Benchmark for Rb2LiPO4 (Cmc21)

Volume
- calculated, r²SCAN: 15.57 Å³/atom
- calculated, r2SCAN+rVV10: 15.2 Å³/atom
- experiment: 15.45 Å³/atom (296 K, diffraction)